Crystal & Space group & System & Functional & Remark & Result & expt. \\
\hline
MnCr2SiSe6 & R3 & (0001) plane strained biaxially by +1% & MACE-MPA-0 (machine-learned potential) & - & energy relative to the unstrained cell 1.493 meV/atom; mean in-plane stress, positive in tension 1.158 GPa & - \\
Nb2NiAs & P2_1/m & - & DFT-PBEsol & - & volume 15.1 Å³ per atom & - \\
Sn3PbTe4 & Pm-3m & external pressure of 3 GPa & M08-HX & - & calculated band gap 2.47 eV & - \\
V7Cu & I4/mmm & - & DFT (LDA) & - & density of states within about 0.2 eV of the Fermi level 1.223 states/eV per atom & - \\
TiRuPd2Si5 & P3m1 & - & PET-OMat-S (machine-learned potential) & - & elastic constant C44 40.04 GPa; Poisson's ratio (Hill average) 0.399; longitudinal speed of sound in a polycrystal 5.728 km/s; transverse speed of sound in a polycrystal 2.347 km/s; elastic Debye temperature 313.3 K & - \\
TaCoSn & P-62m & - & DFT-PBEsol & doubtful: the average over energy may be far from the value at the Fermi level itself, and can even change the other way & density of states within about 0.2 eV of the Fermi level 0.721 states/eV per atom & - \\
Co2AlSi2 & P-3m1 & (0001) plane strained biaxially by -1% & revTPSS & - & density of states within about 0.2 eV of the Fermi level 0.281 states/eV per atom & - \\
YW4Cu3O12 & Im-3 & in the YCr4Cu3O12 lattice & DFT-PBEsol & - & Poisson's ratio (Hill average) 0.449 & - \\
Cs2H2SSe & P-1 & P-1 atomic arrangement with 100% mixed pairs & PET-OMAD-S (machine-learned potential) & - & formation energy -0.77 eV per atom & - \\
KVSe2 & P6_3/mmc & in the KNbSe2 lattice & MACE-MPA-0 (machine-learned potential) & - & bulk modulus 45 GPa & - \\
Ca2GdIr2Ga7 & R-3m & - & PBE+U & - & formation energy -0.47 eV per atom & - \\
UNi4Sn & F-43m & - & optB88-vdW & doubtful: the cells may be in different spin or electronic states, so their differences needn't come from the stated change & density of states within about 0.2 eV of the Fermi level 1.964 states/eV per atom; largest spin moment on one atom 0.000 μB & - \\
ordered Hf0.5Zr0.5MoSi & Pmn2_1 & - & MS0 & - & density of states within about 0.4 eV of the Fermi level 0.423 states/eV per atom & - \\
D019 Co3Pt & - & parallel spins & DFT-PBEsol & - & magnetic moment 1.39 μB per atom & - \\
Cs3AuGe4 & Pmmn & under uniaxial strain of -1% in the [010] direction & DFT (LDA) & - & calculated smallest direct gap 1.039 eV & - \\
NiRuCu6 & P4/mmm & - & DFT-PBEsol & - & volume 11.6 Å³ per atom & - \\
TiIn3C3 & P63/mmc & - & HISS & doubtful: a missing or small moment may come from starting with too little spin, or none & calculated band gap 0.00 eV & - \\
C7H5Br2NO2 & P-1 & - & rVV10 & - & volume 12.0 Å³ per atom & volume = 12.35 Å³/atom (293 K, diffraction) \\
Ag3HfF7 & R3m & - & DFT-r2SCAN & - & calculated band gap 1.78 eV & - \\
MgRuIn & Amm2 & (001) plane strained biaxially by -2.4% & DFT-PBEsol & - & energy relative to the unstrained cell 14.82 meV/atom; mean in-plane stress, positive in tension -6.006 GPa & - \\
Fe2ZnSi & P4/mmm & +3% uniaxial strain along [001] & LDA (VWN) & - & density of states within about 0.2 eV of the Fermi level 0.967 states/eV per atom; mean Fermi velocity 2.722 10⁵ m/s; spin polarisation near the Fermi level -61.67 %; largest spin moment on one atom 0.697 μB & - \\
CrRu2Ir6 & C2/m & (001) plane strained biaxially by -0.8% & DFT-r2SCAN & - & lattice constant a 13.94 Å; lattice constant b 2.685 Å; lattice constant c 6.745 Å; density 19.05 g/cm³; mean distance to the nearest neighbour 2.625 Å; shortest distance from Ru to its first shell of neighbours 2.607 Å & - \\
ZrAuGa & P63/mmc & - & DFT-HSE06 & - & bulk modulus 135 GPa & - \\
CuAu-type CuInS2 & - & (001) plane strained biaxially by +1.6% & PET-OMAD-S (machine-learned potential) & - & energy relative to the unstrained cell 2.272 meV/atom; mean in-plane stress, positive in tension 1.086 GPa & - \\
1T-ZrTe2 & - & - & MN15-L & - & density of states within about 0.2 eV of the Fermi level 0.256 states/eV per atom; mean Fermi velocity 4.143 10⁵ m/s & - \\
Na3Ba3As2Bi & P-62m & external pressure of 4.5 GPa & GW (G0W0 from HSE06) & - & calculated band gap 1.61 eV & - \\
PtCoNi & P3m1 & - & DFT-r2SCAN & - & bulk modulus 229 GPa & - \\
CdClI & P2/m & - & DD-r²SCANH & - & calculated band gap 4.18 eV & - \\
Fe4Pt3Mn & C2/m & - & DFT-r2SCAN & - & density of states within about 0.2 eV of the Fermi level 0.712 states/eV per atom; spin polarisation near the Fermi level -56.72 %; largest spin moment on one atom 3.774 μB & - \\
In2O3 & Cmc2_1 & - & DFT-r2SCAN & - & volume 19.4 Å³ per atom & In2O3 (R-3c): volume = 12.61 Å³/atom (diffraction) \\
InBi2 & P6/mmm & uniaxial ε_[1-100] = +1.6%, ε_⊥ = 0 & DFT (LDA) & doubtful & mean Fermi velocity 10.16 10⁵ m/s & - \\
MgC12 & - & freestanding sheet & SevenNet-l3i5 (machine-learned potential) & - & formation energy -0.02 eV per atom & - \\